First-principles data

Calculations on the IrCo2Al(110) surface [P4/mmm] (5.5 Å film) with PBEsol yield a maximum local spin moment of 0.626 μB. Calculations on Lu4C3 [I-43d] with PBEsol yield an average electron effective mass of 0.10 m_e. With HSE06, we obtain for a neutral vanadium interstitial in TlGeVCl6 [P312] (27-atom cell, from the pure elements) (remark: doubtful: it includes the strain energy of another functional's geometry) an energy of formation of -2.06 eV. Calculations on an As-for-Si substitution (site 2 of 3) in La2Pt3NiSi4 [C222] (1 in 12) with r²SCAN+SOC (remark: doubtful: it includes the strain energy of another functional's geometry) yield a substitution energy E_sub of 0.54 eV. Calculations on the (100) surface of Pd2PtSn2 [Cmc21] (8.6 Å film) with HISS (remark: doubtful: it includes the strain energy of another functional's geometry) yield a surface formation energy of 1.34 J/m2. With PBEsol, we obtain for the (10-11) surface of BaMg2Ag2Ga2 [R-3m] (3.9 Å film) a surface formation energy of 0.94 J/m2. With PBEsol, we obtain for GaAl3P2Sb2 [Cm] a hole eff. mass (directional harmonic avg.) of 0.188 m_e, an arithmetic mean of the Voigt and Reuss shear moduli of 36.37 GPa, an E_VRH of 92.18 GPa, a maximum zone-centre vibrational frequency of the computational cell of 412.3 cm⁻¹, a Hill-averaged Poisson ratio of 0.267 and a calculated Vickers hardness (empirical relation) of 5.493 GPa. Calculations on a neutral vacant Cu site in Cu2MnZrS4 [Fmm2] (32-atom cell) with HSE06 (remark: doubtful) yield a maximum local spin moment of 4.318 μB. With revTPSS, we obtain for V3Ir5 [Amm2] (remark: doubtful: it includes the strain energy of another functional's geometry) a formation energy of -0.49 eV/atom. With r²SCAN+D3(BJ)-ATM, we obtain for a Ta-for-Os substitution in ZnOsF6 [R-3] (1 in 4) a density of states N(E) averaged over approximately EF ± 0.4 eV of 0.198 states/eV per atom, a spin polarisation of the electronic states near the Fermi level of -97.56 %, a total magnetic moment per cell of 5 μB and a maximum local spin moment of 1.015 μB. With HSE06, we obtain for a Re-for-Mo substitution in beta-molybdenum disilicide (1 in 9) a calculated width of the largest electronic gap close to EF of 0.362 eV and a calculated HOMO-LUMO energy gap ΔEHL of 0.000 eV. With HISS, we obtain for B substituting for Ga (site 2 of 2) in Ga4AlN5 [Imm2] (25% B) a calculated width of the largest electronic gap close to EF of 4.979 eV and a calculated HOMO-LUMO energy gap ΔEHL of 4.979 eV. When Al0.2Ga0.8N (alloy, P63mc) is measured, the band gap is 3.81 eV (film, photoluminescence peak). Calculations on the (100) surface of CsCdAs [P4/nmm] (11.5 Å film) with PBEsol yield a CBM depth below vacuum of 2.70 eV. With PBEsol, we obtain for the MgCd2STe2(010) surface [Cm] (4.4 Å film) a VBM depth below vacuum of 5.81 eV. Calculations on Sb substituting for S (site 6 of 8) in Ta2WVS8 [P3m1] (1 in 24) with r2SCAN (remark: doubtful: it includes the strain energy of another functional's geometry) yield a substitution energy E_sub of 2.71 eV. With LDA, we obtain for the (010) surface of MoCr [Cmmm] (8.5 Å film) a vacuum work function of 4.55 eV. Calculations on the WTi2VO8(100) surface [Cmmm] (9.8 Å film) with HSE06 (remark: not the ground state) yield a calculated Eg of 0.95 eV. With PBEsol+D3(BJ), we obtain for the (010) surface of Al3B2P4As [Cm] (3.6 Å film) (remark: doubtful: it includes the strain energy of another functional's geometry) a surface formation energy of 1.01 J/m2. Calculations on a neutral Sc-on-Y antisite in YScTe [P4/nmm] (24-atom cell) with EV93 yield a density of states N(E) averaged over approximately EF ± 0.4 eV of 0.859 states/eV per atom. Calculations on the Ba2PtCuZn6(11-20) surface [R-3m] (9.9 Å film) with r2SCAN yield a ⟨dNN⟩ of 2.625 angstrom, a film thickness (nucleus to nucleus) of 8.967 angstrom and a minimum atomic pair distance r_min of 2.379 angstrom. With r2SCAN, we obtain for pyrite-type palladium pernitride a lattice parameter a of 5.017 angstrom. Calculations on TaAlCo2Cu2 [Imm2] with PBEsol yield a formation energy of -0.12 eV/atom. Calculations on a C-for-O substitution (site 8 of 9) in Magnéli phase Ti5O9 (1 in 18) with AM05 yield a density of states N(E) averaged over approximately EF ± 0.4 eV of 0.512 states/eV per atom, a total magnetic moment per cell of 0.002 μB and a maximum local spin moment of 0.000 μB. With r²SCANh, we obtain for ordered In0.5Al0.5As0.5Sb0.5 [P3m1] a calculated width of the largest electronic gap close to EF of 0.825 eV and a calculated HOMO-LUMO energy gap ΔEHL of 0.825 eV.